Computed values

* Co3Ni7Li10O20 [C2/m]: r2SCAN+U largest atomic moment 1.00 μB, magnetisation 0.00 T, lead of parallel spins over the best other order -4 meV per magnetic atom
* CoFeTiSi [Fm-3m]: r2SCAN (remark: the magnetic order is undecided) largest atomic moment 1.06 μB, magnetisation 0.00 T, size of the spin polarisation at Fermi level 0.00 %, lead of parallel spins over the best other order 0.0 meV per magnetic atom [observed: CoFeTiSi (F-43m): saturation moment per atom 0.3108 μB (magnetometry)]
* Ni2Y2S5 [Immm]: r2SCAN+rVV10 largest atomic moment 1.10 μB, magnetisation 0.00 T, size of the spin polarisation at Fermi level 0.00 %, lead of parallel spins over the best other order -17 meV per magnetic atom
* TaFe2Rh [P3m1]: r2SCAN (remark: the magnetic order is undecided) largest atomic moment 2.67 μB, magnetisation 0.00 T, size of the spin polarisation at Fermi level 0.00 %, lead of parallel spins over the best other order -33 meV per magnetic atom
* IrMn3 [Cmcm]: r2SCAN largest atomic moment 3.77 μB, magnetisation 0.81 T, size of the spin polarisation at Fermi level 39 %, lead of parallel spins over the best other order -371 meV per magnetic atom [observed: IrMn3 (phase not stated): ordered moment 2.6 μB (for Mn)]
* Ca2TiVN4 [P21/m]: r2SCAN largest atomic moment 0.49 μB, magnetisation 0.00 T, size of the spin polarisation at Fermi level 0.00 %, lead of parallel spins over the best other order -28 meV per magnetic atom
* MoZr2CuN4 [P-6m2]: r2SCAN (remark: the magnetic order is undecided) largest atomic moment 0.52 μB, magnetisation 0.10 T, size of the spin polarisation at Fermi level 56 %, lead of parallel spins over the best other order 0.0 meV per magnetic atom
* Au5MoP4 [P4/mmm]: r2SCAN+rVV10 largest atomic moment 0.44 μB, magnetisation 0.00 T, size of the spin polarisation at Fermi level 0.00 %, lead of parallel spins over the best other order -23 meV per magnetic atom
* CdScCeH7 [Immm]: r2SCAN+rVV10 largest atomic moment 0.85 μB, magnetisation 0.00 T, lead of parallel spins over the best other order -4 meV per magnetic atom
* Fe3Lu [R-3m]: r2SCAN largest atomic moment 2.66 μB, magnetisation 1.26 T, size of the spin polarisation at Fermi level 49 %, lead of parallel spins over the best other order 54 meV per magnetic atom
* GaPtO4 [I41md]: r2SCAN largest atomic moment 0.30 μB, magnetisation 0.19 T, size of the spin polarisation at Fermi level 93 %, lead of parallel spins over the best other order 18 meV per magnetic atom
* Nb4VN6 [P-6c2]: r2SCAN largest atomic moment 1.12 μB, magnetisation 0.11 T, size of the spin polarisation at Fermi level 69 %, lead of parallel spins over the best other order 19 meV per magnetic atom
* NiGeRuO5 [P-1]: r2SCAN+U largest atomic moment 1.69 μB
* Fe2YNdB2 [P4mm]: r2SCAN (remark: 4f moments left out; the magnetic order is undecided) largest atomic moment 1.81 μB, magnetisation 0.39 T, size of the spin polarisation at Fermi level 26 %, lead of parallel spins over the best other order 2.3 meV per magnetic atom
* MnO (manganese monoxide) [R-3m]: r2SCAN+U largest atomic moment 4.24 μB, magnetisation 0.00 T, lead of parallel spins over the best other order -89 meV per magnetic atom [observed: MnO (Fm-3m): ordered moment 5 μB (for Mn, neutron diffraction)]
* MoTiNiO6 [P-1]: r2SCAN+U largest atomic moment 1.68 μB, magnetisation 0.00 T, lead of parallel spins over the best other order -2 meV per magnetic atom
* FeMnF5 [P21/c]: r2SCAN+U largest atomic moment 4.15 μB, magnetisation 0.00 T, lead of parallel spins over the best other order -84 meV per magnetic atom
* VBi2Te5 [Pm]: r2SCAN+rVV10 largest atomic moment 2.44 μB, magnetisation 0.00 T, lead of parallel spins over the best other order -8 meV per magnetic atom
* Mo2CrInO6 [R3]: r2SCAN+U largest atomic moment 2.45 μB, magnetisation 0.30 T, lead of parallel spins over the best other order -115 meV per magnetic atom
* NiHgO2 [R-3m]: r2SCAN+U largest atomic moment 1.69 μB, magnetisation 0.00 T, lead of parallel spins over the best other order -14 meV per magnetic atom
* AgInO(AsO4) [P-1]: r2SCAN+rVV10 largest atomic moment 0.43 μB, magnetisation 0.00 T, lead of parallel spins over the best other order -13 meV per magnetic atom
* CoPN2 [Fdd2]: r2SCAN largest atomic moment 1.82 μB, magnetisation 0.62 T, lead of parallel spins over the best other order 55 meV per magnetic atom
* NaThFe4Si4 [P4/mmm]: r2SCAN largest atomic moment 2.46 μB, magnetisation 0.67 T, size of the spin polarisation at Fermi level 24 %, lead of parallel spins over the best other order 4.1 meV per magnetic atom
* MgTi4V7O16 [R-3m]: r2SCAN+U (remark: the magnetic order is undecided) largest atomic moment 2.14 μB, magnetisation 0.00 T, lead of parallel spins over the best other order -187 meV per magnetic atom
* mäkinenite (nickel(II) selenide): r2SCAN+rVV10 (remark: the magnetic order is undecided) largest atomic moment 0.42 μB, magnetisation 0.00 T, size of the spin polarisation at Fermi level 0.00 %, lead of parallel spins over the best other order -2.7 meV per magnetic atom
* NiVC [P42/mmc]: r2SCAN largest atomic moment 0.52 μB, magnetisation 0.00 T, size of the spin polarisation at Fermi level 0.00 %, lead of parallel spins over the best other order -5 meV per magnetic atom
* Al3Co8Fe4P [R-3m]: r2SCAN largest atomic moment 3.02 μB, magnetisation 1.42 T, size of the spin polarisation at Fermi level 100 %, lead of parallel spins over the best other order 106 meV per magnetic atom
* MnCaSeO4 [P4/mmm]: r2SCAN+U largest atomic moment 3.99 μB, magnetisation 0.00 T, lead of parallel spins over the best other order -67 meV per magnetic atom
* Cr2Mg2S5 [Pmm2]: r2SCAN+rVV10 (remark: the magnetic order is undecided) largest atomic moment 2.79 μB, magnetisation 0.42 T, lead of parallel spins over the best other order 0.0 meV per magnetic atom
* Al5Mn8V11 [P4/nmm]: r2SCAN largest atomic moment 3.11 μB, magnetisation 0.43 T, size of the spin polarisation at Fermi level 30 %
* NiWO4 [Pc]: r2SCAN+U+rVV10 largest atomic moment 1.70 μB, magnetisation 0.00 T, lead of parallel spins over the best other order -2.3 meV per magnetic atom [observed: NiWO4 (P2/c): ordered moment 2.25 μB (for Ni, by neutron diffraction, on a single crystal)]
* ZnTi2K4As4 [P-42m]: r2SCAN (remark: the magnetic order is undecided) largest atomic moment 0.89 μB, magnetisation 0.08 T, lead of parallel spins over the best other order 0.0 meV per magnetic atom